Calculated properties

Rb2InLaS4 (P2/m) / optPBE-vdW / volume 28.8 Å³/atom
CaMg2Sb2O8 (P-3) / optPBE-vdW / mean electron mass 0.47 m_e
PdTi2W (Immm, No. 71) / r2SCAN meta-GGA / volume 15.5 Å³/atom
Si2Y (P6/mmm, No. 191) / DFT (PBEsol) / volume 18.6 Å³/atom; vs experimental value: volume 17.71 Å³/atom (diffraction)
Cu2V (Immm, No. 71) / r2SCAN meta-GGA (remark: without LO-TO splitting) / top optical phonon 266 cm-1
AlHf2Si2 (Immm, No. 71) / DFT (PBEsol) / volume 16.4 Å³/atom
PbTiO3 (Imma) / DD-r2SCANH / computed smallest direct gap 3.419 eV
CaHOBr (P63mc), on the lattice of SrHOBr / DD-PBE0 / computed band gap 6.84 eV
Ga5InP5Sb (P3m1, No. 156), in the InGa5As5Sb lattice / PET-OMat-S (machine-learned potential) / lowest optical phonon at the zone centre (negative if imaginary) 21.19 cm⁻¹
BaHf2O6Sr (R3, No. 146) / r2SCAN meta-GGA / volume 15.4 Å³/atom
Pb3STe2 (C2/m, No. 12) / DFT-LDA / volume 29.3 Å³/atom
VW3 (P4/mmm) / r2SCAN meta-GGA / volume 15.2 Å³/atom